First-principles data

- Pd2Ni2SiGe3 (Pm, No. 6), +1.5% uniaxial strain along [100]: DFT-PBEsol cell volume per atom 14.2 Å³/atom
- Si5C3Ge2 (Imm2, No. 44), +1% biaxial strain in the (001) plane: DFT-PBEsol cell volume per atom 14.0 Å³/atom
- Ba2TaZrO6 (P4/mmm): CHGNet 0.3.0 (machine-learned potential) cell volume per atom 14.8 Å³/atom
- TaNbO4 (Pmmm), at 3 GPa: MACE-MPA-0 (machine-learned potential) cell volume per atom 12.0 Å³/atom
- aluminium phosphate (I-4, No. 82): PET-MAD-S 1.6 (machine-learned potential) cell volume per atom 15.5 Å³/atom; vs observed: volume = 12.94 Å³/atom (diffraction)
- YSc2AlN4 (Cm, No. 8), -1.5% biaxial strain in the (100) plane: DFT-PBEsol cell volume per atom 11.1 Å³/atom
- ZrGeO4 (P-4m2): MACE-MPA-0 (machine-learned potential) cell volume per atom 11.0 Å³/atom; vs observed: ZrGeO4 (I41/a): volume = 10.41 Å³/atom (diffraction)
- fcc copper: BLYP cell volume per atom 12.4 Å³/atom; vs observed: volume = 11.60 Å³/atom (diffraction)
- In3Ga2Sb5 (Cm, No. 8): DFT-r2SCAN cell volume per atom 32.6 Å³/atom
- rock-salt ScN (Fm-3m): DFT (LDA) cell volume per atom 10.9 Å³/atom; vs observed: volume = 11.39 Å³/atom (diffraction)
- SrCaO2 (R-3m, No. 166), at 4 GPa: rigid-ion Morse (force field) cell volume per atom 14.6 Å³/atom
- monoclinic gallium(III) oxide: r2SCAN+D4 cell volume per atom 10.4 Å³/atom; vs observed: volume = 10.44 Å³/atom (273 K, diffraction)
- PbSn2 (P2, No. 3): PET-MAD-S 1.6 (machine-learned potential) cell volume per atom 29.3 Å³/atom
- TlCu4Se3 (P4/mmm, No. 123), -3% uniaxial strain along [001]: DFT-PBEsol cell volume per atom 18.5 Å³/atom
- Co2AgPd (P-6m2, No. 187), +1.6% uniaxial strain along [1-100]: EAM (force field) cell volume per atom 13.8 Å³/atom
- ZrSiO4 (I41/amd), +0.75% biaxial strain in the (001) plane: rigid-ion Morse (force field) cell volume per atom 11.0 Å³/atom; vs observed: unstrained ZrSiO4 (I41/amd): volume = 10.97 Å³/atom (diffraction)
- LaPb2TaO6 (R-3, No. 148), R-3 order with 64% unlike pairs: DFT-PBE cell volume per atom 16.2 Å³/atom
- gallium sesquisulfide (R-3c, No. 167), +2.4% biaxial strain in the (0001) plane: DFT-PBE cell volume per atom 19.3 Å³/atom; vs observed: unstrained Ga2S3 (Cc): volume = 21.34 Å³/atom (294 K, diffraction)
- Ni6OF11 (Amm2, No. 38): PBE+U cell volume per atom 11.5 Å³/atom
- W2MoGeSi5 (Cm), -3% uniaxial strain along [001]: SevenNet-0 (machine-learned potential) cell volume per atom 13.8 Å³/atom
- RuIr2Si6 (P-3m1, No. 164): MACE-MPA-0 (machine-learned potential) cell volume per atom 15.6 Å³/atom
- PbSi9 (I-4): DFT-PBE cell volume per atom 22.0 Å³/atom
- tetragonal bismuth oxide iodide (P4/nmm, No. 129): DFT (LDA) cell volume per atom 23.3 Å³/atom; vs observed: volume = 24.34 Å³/atom (295 K, diffraction)
- lithium scandate (P41212, No. 92): DFT-r2SCAN cell volume per atom 12.9 Å³/atom